Within r2SCAN meta-GGA, tetragonal CdCu2GeTe4 (No. 121) is found to have a calculated energy separation between the highest filled and lowest empty states of 0.155 eV. The point defect Bi_As in trigonal Ti3Zr3SiAs2 (No. 157) (1 out of 6) was studied in r2SCAN meta-GGA, where its DOS within ~0.4 eV of E_F equals 0.543 states/eV per atom. Hf substituting for Zr (8-fold site) in Zr4MnRh3 (P4/mmm) (1 in 16) was studied in r2SCAN meta-GGA, where its a-axis lattice constant equals 3.273 Å, its lattice parameter c equals 12.85 Å, its average distance from the dopant site to its 8 nearest neighbors equals 2.796 Å and its per-atom volume change ΔV/V_0 equals -0.160 %. The (10-11) surface of LiCo6Ge6 (P6/mmm) (7.5 Å film) was studied in SOGGA (remark: doubtful: it includes the strain energy of another functional's geometry), where its γ_surf equals 2.00 J m-2. a hexagonal Sn2Al3CoZr3(10-10) slab (No. 189) (film thickness 18.1 Å) was studied in DFT (PBEsol), where its DOS within ~0.2 eV of E_F equals 0.651 states/eV per atom, its spin polarization P close to the Fermi level equals -2.53 % and its max. atomic spin moment m_s equals 0.619 Bohr magnetons. Within r2SCAN meta-GGA, the point defect Bi_Os in rhombohedral OsZnF6 (No. 148) (1 out of 4) is found to have a DOS within ~0.4 eV of E_F of 0.153 states/eV per atom, a spin polarization P close to the Fermi level of -99.97 %, a total spin moment m_s of the cell of 7 Bohr magnetons and a max. atomic spin moment m_s of 1.355 Bohr magnetons. Within HSE06 hybrid DFT, Pd2TeSe6 (P-31m) is found to have a DOS within ~0.2 eV of E_F of 0.348 states/eV per atom. The point defect Pt_Ru in trigonal Ru2SrO6 (No. 162) (1 out of 6) was studied in DFT-LDA, where its calculated energy separation between the highest filled and lowest empty states equals 0.000 eV. an orthorhombic AgNaN2O4(100) slab (No. 43) (film thickness 9.6 Å) was studied in TASK, where its conduction band minimum below the vacuum level equals 2.93 eV. Within DFT (PBEsol), SrSc2S4 (Cmcm) is found to have a mean atomic volume of 21.0 Å³/atom. Experiment gives SrSc2S4 (Pnma) a volume of 21.44 Å³/atom (diffraction). The (110) surface of MnFe2Ge (Fm-3m) (4.0 Å film) was studied in SevenNet-l3i5 (machine-learned potential), where its γ_surf equals 1.57 J m-2. A neutral Pt vacancy (site 1 of 4) in Pt9Zn2In (P4/mmm) (24-atom cell) was studied in WC, where its DOS within ~0.4 eV of E_F equals 0.793 states/eV per atom. tetragonal FeNb2 (No. 140) was studied in r2SCAN meta-GGA, where its formation energy from the elements equals 0.11 eV atom⁻¹. Within HSE06 hybrid DFT, orthorhombic Pt3RhCoLa (No. 74) (remark: not the ground state) is found to have a formation energy from the elements of -0.79 eV atom⁻¹. tetragonal Cu4PtRh (No. 123) was studied in DFT (PBEsol), where its C33 equals 205.1 GPa, its C44 equals 122.4 GPa, its ν_VRH equals 0.354, its isotropic aggregate V_P equals 4.830 km/s, its polycrystalline shear wave velocity equals 2.296 km/s and its Debye temperature derived from elastic moduli equals 332.2 K. Within DFT (PBEsol), the point defect Se_P in tetragonal Sn2HgMgP4 (No. 82) (1 out of 16) is found to have a substitutional energy of -0.05 eV. Within DFT (PBEsol), La4Ti2N4TeS3 (Amm2) (remark: doubtful: the gap is so narrow that the bands may be inverted) is found to have a conduction-band effective mass of 0.21 mₑ. The neutral point defect V_Ge (next to 8 Ti and 2 W) in monoclinic WTi4Ge3 (No. 15) (32-atom supercell, elemental reference states) was studied in PET-OMAD-S (machine-learned potential), where its formation energy E_f equals 3.56 eV. Within PET-OMat-S (machine-learned potential), tetragonal CdPt5Si (No. 123) is found to have a mean atomic volume of 16.3 Å³/atom. Vanadium on the Ta site (next to 4 Mo and 4 Ta) in triclinic MoTa7 (No. 2) (1 out of 28) was studied in r2SCAN meta-GGA, where its DOS within ~0.4 eV of E_F equals 1.171 states/eV per atom. Within r2SCAN meta-GGA, the point defect N_O (site 2 of 2) in a sheet of molybdenum(VI) dichloride dioxide (MoO2Cl2) (1 out of 8) is found to have a conduction band minimum below the vacuum level of 7.53 eV. Within rVV10, a hexagonal Au2U(10-10) slab (No. 191) (film thickness 12.4 Å) (remark: not the ground state) is found to have a calculated band gap E_g of 0.00 eV. Within DFT (PBEsol), a tetragonal IrMnHf2(110) slab (No. 123) (film thickness 11.2 Å) is found to have a net spin moment of 0.25 μ_B/atom. Co7Ge2Si2 (P3m1) was studied in DFT (PBEsol), where its DOS within ~0.4 eV of E_F equals 1.131 states/eV per atom, its spin polarization P close to the Fermi level equals -21.15 % and its max. atomic spin moment m_s equals 0.963 Bohr magnetons. An atomically thin sheet of trigonal Na2H6PtO6 (No. 147) (layer count 1) was studied in HSE06+D3, where its ionization potential equals 6.11 eV. Within r2SCAN meta-GGA, the point defect Mn_Si (site 1 of 3) in hexagonal SiGe (No. 186) (1 out of 18) (remark: doubtful: the moment doesn't fit the electron count, so bands are partly filled on this k-mesh) is found to have a total spin moment m_s of the cell of 3.445 Bohr magnetons and a max. atomic spin moment m_s of 3.731 Bohr magnetons. tetragonal Ba8Sb3AsH4 (No. 107) was studied in PET-MAD-S 1.6 (machine-learned potential), where its formation energy from the elements equals -1.11 eV atom⁻¹. The point defect As_Bi in orthorhombic Bi2OS2 (No. 72) (1 out of 12) was studied in DD-PBE0, where its calculated largest spacing between adjacent energy levels near the Fermi level equals 2.168 eV and its calculated energy separation between the highest filled and lowest empty states equals 2.168 eV. Experiment gives Bi2OS2 (P4/nmm) an optical gap of 0.99 eV (from a Tauc plot that assumes a direct transition, at an unstated temperature, by diffuse reflectance, on a powder). Within RS-DDH, monoclinic PtBaAs2O8 (No. 12) is found to have a calculated largest spacing between adjacent energy levels near the Fermi level of 4.268 eV and a calculated energy separation between the highest filled and lowest empty states of 4.268 eV. LaAu2ZnAl (I-4m2) was studied in PET-OMAD-S (machine-learned potential), where its minimum optical phonon frequency ω_min at the Γ point (imaginary modes negative) equals 58.60 cm⁻¹. Within HSE06 hybrid DFT, the point defect Si_In in cubic InFe7N2 (No. 225) (1 out of 4) (remark: doubtful) is found to have a total spin moment m_s of the cell of 73.36 Bohr magnetons. orthorhombic PtCs2I2Br2 (No. 25) was studied in DFT (PBEsol) (remark: doubtful), where its harmonic mean of the directional hole effective masses equals 2.855 mₑ.